With HSE06 + SOC, we obtain for Sr2Ca2As2O (I4/mmm) a undoped conductivity over relaxation time (a, 900 K) of 0.00026 ×10¹⁸ per Ω m s and a undoped conductivity over relaxation time (c, 900 K) of 4.9e-05 ×10¹⁸ per Ω m s. With r2SCAN, we obtain for NaNbO<sub>2</sub> (P6<sub>3</sub>/mmc, hexagonal) a volume of 10.9 Å³/atom. Experiment gives NaNbO2 (P63/mmc) a volume of 11.01 Å³/atom (diffraction). Calculations on ordered Ga<sub>0.5</sub>Al<sub>0.5</sub>P (R3m, rhombohedral) with r²SCAN + SOC yield a undoped conductivity over relaxation time (a, 900 K) of 0.00014 ×10¹⁸ per Ω m s and a undoped conductivity over relaxation time (c, 900 K) of 0.00016 ×10¹⁸ per Ω m s. With r²SCAN+rVV10, we obtain for HoSI (Pmmn, orthorhombic) (at T = 600 K) a cubic forces at classical thermal displacements percent of harmonic of 27, a four phonon percent of heat carrying phonons scattering of 33 and a tunnelling percent of conductivity of 7. Calculations on p-type carriers in Ga<sub>4</sub>SnO<sub>7</sub> (Pmn2<sub>1</sub>, orthorhombic) with HSE06 + SOC yield a highest power factor over relaxation time (300 K) of 12 ×10¹⁰ W/(m K² s), a highest power factor over relaxation time (600 K) of 19 ×10¹⁰ W/(m K² s) and a highest power factor over relaxation time (900 K) of 19 ×10¹⁰ W/(m K² s). Calculations on p-type carriers in Al<sub>7</sub>S<sub>10</sub> (R32, rhombohedral) with HSE06 + SOC yield a Seebeck coefficient at 600 K (doping 1e+18 per cm³) of 742 μV/K, a Seebeck coefficient at 600 K (doping 1e+19 per cm³) of 544 μV/K, a Seebeck coefficient at 600 K (doping 1e+20 per cm³) of 345 μV/K and a Seebeck coefficient at 600 K (doping 1e+21 per cm³) of 149 μV/K. With r2SCAN, we obtain for Mg2V2O7 (P-1) (remark: without LO-TO splitting) a highest zone-center phonon of 1040 cm-1. Calculations on Y<sub>2</sub>HfO<sub>5</sub> (Cmcm, orthorhombic) with r2SCAN yield an electron Frohlich coupling of 1.89, an electron polaron binding of 147 meV, an electron polaron mass of 0.76 m_e, a hole Frohlich coupling of 3.74, a hole polaron binding of 299 meV and a hole polaron mass of 5.4 m_e. With r²SCAN + SOC, we obtain for free carriers (electrons) in Zn(AsF<sub>6</sub>)<sub>2</sub> (zinc hexafluoroarsenate) (P-1, triclinic) a Seebeck coefficient at 300 K (doping 1e+18 per cm³) of -459 μV/K, a Seebeck coefficient at 300 K (doping 1e+19 per cm³) of -265 μV/K, a Seebeck coefficient at 300 K (doping 1e+20 per cm³) of -101 μV/K and a Seebeck coefficient at 300 K (doping 1e+21 per cm³) of -24 μV/K. With r2SCAN, we obtain for AgGa<sub>5</sub>S<sub>8</sub> (P-42m, tetragonal) a vibrational free energy (50 K) of 40 meV/atom, a vibrational free energy (100 K) of 37 meV/atom, a vibrational free energy (200 K) of 21 meV/atom, a vibrational free energy (298 K) of -5 meV/atom, a vibrational free energy (600 K) of -126 meV/atom and a vibrational free energy (1000 K) of -344 meV/atom. Calculations on half-Heusler LiZnAs (F-43m) with r2SCAN yield a nearest neighbours (Li–As) of 2.56 Å and a nearest neighbours (Zn–As) of 2.56 Å. Calculations on Hf4AlC2S (P-6m2) with r2SCAN yield a superconducting temperature at other mu star (0.10) of 0.00 K and a superconducting temperature at other mu star (0.16) of 0.00 K. Calculations on MoSi2-type Ti<sub>2</sub>Zn with r2SCAN yield a resistivity rise at 300 K of 0.37 % per K, a resistivity at 77 K of 6.5 μΩ cm, a resistivity of 8nm wire along best of three axes at 300 K of 53 μΩ cm, a current weighted mean free path at 300 K of 2.7 nm, a Drude lifetime at 300 K of 7.1 fs and an electronic thermal conductivity by Wiedemann Franz at 300 K of 16 W/(m K). Calculations on Ca3MoO6 (R-3) with r2SCAN yield an electron Frohlich coupling of 3.78, an electron polaron binding of 309 meV, an electron polaron mass of 5.6 m_e and a mean longitudinal polar phonon of 77 meV. Calculations on K<sub>6</sub>Ge<sub>2</sub>O<sub>7</sub> (P2<sub>1</sub>/c, monoclinic) with r2SCAN yield a powder d of 0.00 pm/V and a largest d with pump and harmonic polarised alike of 0.00 pm/V. With HSE06 + SOC, we obtain for p-type carriers in Cd<sub>2</sub>Zn<sub>2</sub>Te<sub>3</sub>Se (C2, monoclinic) a highest power factor over relaxation time (300 K) of 5.6 ×10¹⁰ W/(m K² s), a highest power factor over relaxation time (600 K) of 17 ×10¹⁰ W/(m K² s) and a highest power factor over relaxation time (900 K) of 31 ×10¹⁰ W/(m K² s).